crystal & space group & system & method & remark & result & observed \\
\hline
Cr$_{2}$Cu$_{2}$C & P4/mmm & - & PBE & not the ground state; doubtful & DOS near E$_{F}$ (about ±0.2 eV) 0.526 states/eV per atom; spin polarization near E$_{F}$ -23.82 %; largest on-site spin moment 3.496 μ_B & - \\
W$_{2}$MoO$_{9}$ & Cmmm & (010) plane strained biaxially by -1.5% & PBEsol & doubtful & energy relative to the unstrained structure 11.29 meV/atom & - \\
Y$_{2}$ScInN$_{4}$ & C2/m & uniaxial strain ∥ [001]: +1.2% & PET-MAD-S 1.6+D3(BJ) (machine-learned potential) & - & energy relative to the unstrained structure 1.525 meV/atom; uniaxial normal stress (compression negative) 3.086 GPa & - \\
MnFePt$_{6}$ & P4/mmm & - & PET-OMat-S (machine-learned potential) & - & elastic constant C$_{44}$ 101.8 GPa; Poisson's ratio (Voigt–Reuss–Hill average) 0.324; polycrystalline longitudinal elastic wave velocity v$_{l}$ 4.098 km s⁻¹; aggregate shear-wave velocity V$_{S}$ 2.092 km s⁻¹; Θ$_{D}$ (elastic) 282.8 K & - \\
Li & Fm-3m & - & PET-OMat-S (machine-learned potential) & - & mean atomic volume 20 Å3/atom & volume 21.35 Å³/atom (diffraction) \\
SrAl$_{2}$SnO$_{6}$ & R32 & - & PBEsol & - & crystal density 5.687 g/cm³; avg. NN distance r$_{NN}$ 1.962 angstrom; cell length a 5.264 angstrom; lattice parameter c 13.01 angstrom; ⟨d⟩ from the Sn site to its 3 NNs 2.049 angstrom & - \\
L12 MgAg3 & Pm-3m & - & r2SCAN & - & DOS near E$_{F}$ (about ±0.2 eV) 0.272 states/eV per atom; ⟨v$_{F}$⟩ 13.50 10⁵ m/s & - \\
cubic CsO$_{4}$Cl & F-43m & (111) plane strained biaxially by +2.4% & SevenNet-l3i5 (machine-learned potential) & without LO-TO splitting & highest Γ-point phonon frequency 1006 cm⁻¹ & - \\